When DyAgSe2 (R-3m) is calculated with DFT (PBEsol), the net magnetic moment μ is 1.2 μ_B/atom.
We ran DFT (PBEsol) on MnFeIr2Co2In2 (P-4m2) (P-4m2 ordering, 100% unlike pairs) and found that its net magnetic moment μ is 1.2 μ_B/atom.
We ran HISS on Ru4CoAu4 (I4/mmm) (ε_biax = -3.6% in the (100) plane) (remark: doubtful: this method may have relaxed the cell to another structure than the given one) and found that its net magnetic moment μ is 1.2 μ_B/atom.
We ran r2SCAN meta-GGA on Sr3NiO4 (Pm-3m) (remark: not the ground state) and found that its net magnetic moment μ is 0.2 μ_B/atom.
We ran r2SCAN meta-GGA on Co5PdGe3 (Amm2) and found that its net magnetic moment μ is 0.6 μ_B/atom.
When Co6AlGaSi4 (P6/mmm) is calculated with HSE06 hybrid DFT (remark: doubtful), the net magnetic moment μ is 0.2 μ_B/atom.
When Co4Pd3Pt2 (C2/m) is calculated with HSE06 hybrid DFT, the net magnetic moment μ is 1.1 μ_B/atom.
We ran DFT (PBEsol) on Mo6Co7 μ phase and found that its net magnetic moment μ is 0.1 μ_B/atom.
When MnPd2Ni6 (C2/m) is calculated with WC, the net magnetic moment μ is 0.9 μ_B/atom.
When IrCo5Ag2 (Amm2) is calculated with DFT (PBEsol), the net magnetic moment μ is 1.2 μ_B/atom.
We ran r2SCAN meta-GGA on CsMnVF6 (P-31c) and found that its net magnetic moment μ is 0.8 μ_B/atom.
When Co7Al (Fm-3m) (ε_biax = +0.75% in the (001) plane) is calculated with DFT (PBEsol), the net magnetic moment μ is 1.2 μ_B/atom.
When HfFe5 (F-43m) is calculated with HSE06 hybrid DFT, the net magnetic moment μ is 2.0 μ_B/atom.
When Fe2Co (P-3m1) (ε_biax = +2.4% in the (0001) plane) is calculated with HSE12s, the net magnetic moment μ is 2.6 μ_B/atom.
Experimentally, unstrained MnFe2Al (Fm-3m) has a saturation moment per atom of 0.395 μB (magnetization). We ran r2SCAN meta-GGA on MnFe2Al (P4/mmm) (same cell size and shape as MnFe2Ga) and found that its net magnetic moment μ is 2.0 μ_B/atom.
We ran r2SCAN meta-GGA on Lu2FeO4 (I4/mmm) (same cell size and shape as La2FeO4) and found that its net magnetic moment μ is 0.5 μ_B/atom.
We ran HSE06 hybrid DFT on ZrPt5Co2 (I4/mmm) (FM) and found that its net magnetic moment μ is 0.7 μ_B/atom.
We ran PBEsol+SOC on GdPd2Al3 (P6/mmm) and found that its net magnetic moment μ is 1.2 μ_B/atom.
We ran DFT (PBEsol) on Mg4Co2NiZn (R-3m) and found that its net magnetic moment μ is 0.0 μ_B/atom.
We ran MN15-L on VSeTe (P3m1) and found that its net magnetic moment μ is 0.4 μ_B/atom.
We ran HSE06 hybrid DFT on CrRh2Se4 (C2/m) (magnetic ordering: UUD) and found that its net magnetic moment μ is 0.2 μ_B/atom.
Experiment gives BiFeO3 (perovskite) a saturation moment per atom of 0.01 μB (in a saturating field, 5 K, weak ferromagnetism of canted antiferromagnet, epitaxial film, SQUID magnetometry). We ran DFT (PBEsol) on β-bismuth iron oxide (P = 6 GPa) (remark: not the ground state) and found that its net magnetic moment μ is 0.6 μ_B/atom.
We ran r2SCAN meta-GGA on TiMoCo10 (R-3) (remark: doubtful) and found that its net magnetic moment μ is 1.1 μ_B/atom.
We ran HISS on SnReS4 (C2/m) (P = 2 GPa) and found that its net magnetic moment μ is 0.5 μ_B/atom.